DFT results

Ni2FeMn (P4/mmm), (110) surface plane, slab thickness = 5.6 Å
functional: DFT (PBEsol)
net magnetic moment: 2.0 μB/atom

TiCo, thin (110)-oriented layer, about 8 Å thick, with gallium in place of the outermost titanium
functional: PW91
net magnetic moment: 0.1 μB/atom

hcp nickel (P63/mmc), (10-10) surface plane, slab thickness = 6.5 Å
functional: DFT (PBE)
net magnetic moment: 0.7 μB/atom

Fe5Mn (C2/m)
functional: DFT (PBEsol)
net magnetic moment: 1.9 μB/atom

NiCoO4 (P2/m)
functional: DFT-LDA
net magnetic moment: 0.1 μB/atom

Al2CuCoRu2 (Cmmm), (100) surface plane, slab thickness = 6.2 Å
functional: r2SCAN meta-GGA
net magnetic moment: 0.5 μB/atom

Cr2I2ClBr3, 2D sheet
functional: r2SCAN meta-GGA
net magnetic moment: 0.8 μB/atom

dhcp cobalt (P63/mmc), (0001) surface plane, slab thickness = 13.9 Å
functional: DFT (PBE)
net magnetic moment: 1.7 μB/atom

FeNiB2 (Amm2), (010) surface, 5.8 Å film
functional: DFT (PBE)
net magnetic moment: 0.3 μB/atom

Co2FeSi (Fm-3m), (110) surface, 7.9 Å film
functional: DFT (PBE)
net magnetic moment: 1.3 μB/atom

MnSr2O4 (I4/mmm), (001) surface plane, slab thickness = 12.5 Å
functional: DFT (PBE)
remark: not the ground state
net magnetic moment: 0.4 μB/atom

VFeCoSi (F-43m)
functional: DFT (PBEsol)
net magnetic moment: 0.5 μB/atom
experiment: VFeCoSi (alloy, Fm-3m): saturation moment per atom = 0.525 μB (film, 10 K, saturation magnetisation)

FeNi (C2/m), (100) surface plane, slab thickness = 16.5 Å
functional: revPBE
net magnetic moment: 1.7 μB/atom

CuSn3O4 (I4mm), sheet, 1 layer
functional: DFT-LDA
net magnetic moment: 0.0 μB/atom

rutile vanadium dioxide (P42/mnm), (100) surface plane, slab thickness = 4.6 Å
functional: PBE+U
net magnetic moment: 0.3 μB/atom

cerium tritelluride (Cmcm)
functional: PBE+D3(BJ)
net magnetic moment: 0.2 μB/atom